ordered GeSe₀.₅Te₀.₅ (R3m, #160) (-1.5% [11̄00] uniaxial strain) was studied in HSE06 hybrid DFT, where its calculated direct gap E_g,dir equals 1.507 eV.
Bi₂OS₂ (P4/nmm, #129) was studied in HSEsol, where its calculated direct gap E_g,dir equals 1.317 eV. Experiment gives it a band gap of 0.99 eV (tetragonal layered, CeOBiS2 type, powder, diffuse reflectance).
Within DFT (PBEsol), silver zinc phosphate (I4̄, #82) is found to have a calculated direct gap E_g,dir of 2.260 eV.
Within DD-r2SCANH, ordered PtSe₀.₅S₀.₅ (Fmmm, #69) (-0.75% [100] uniaxial strain) is found to have a calculated direct gap E_g,dir of 1.008 eV.
zinc cyanamide (I4̄2d, #122) was studied in r2SCANh, where its calculated direct gap E_g,dir equals 5.075 eV.
ordered In₀.₂₅Al₀.₇₅Sb (Pmm2, #25) was studied in HSE06 hybrid DFT, where its calculated direct gap E_g,dir equals 1.674 eV.
MgTe₃Zn₂ (C222₁, #20) was studied in HSE06 hybrid DFT, where its calculated direct gap E_g,dir equals 2.473 eV.
InAl3Bi4 (Cm) (on the lattice of InAl3Sb4) was studied in PBE0+SOC (remark: doubtful: the k-mesh, or the interpolation on it, may be too coarse), where its calculated direct gap E_g,dir equals 0.434 eV.
Ba2MgAl2As4 (C2/m) was studied in AM05, where its calculated direct gap E_g,dir equals 0.574 eV.
Within HISS+SOC, Lu₄O₉Sr₃ (R32, #155) is found to have a calculated direct gap E_g,dir of 5.462 eV.
ordered Mg₀.₇₅Zn₀.₂₅O (P4/nmm, #129) (-2.25% biaxial strain parallel to (001)) was studied in HSE06 hybrid DFT, where its calculated direct gap E_g,dir equals 5.476 eV.
F₂O₂Pd (P1̄, #2) was studied in LDA+U, where its calculated direct gap E_g,dir equals 0.992 eV.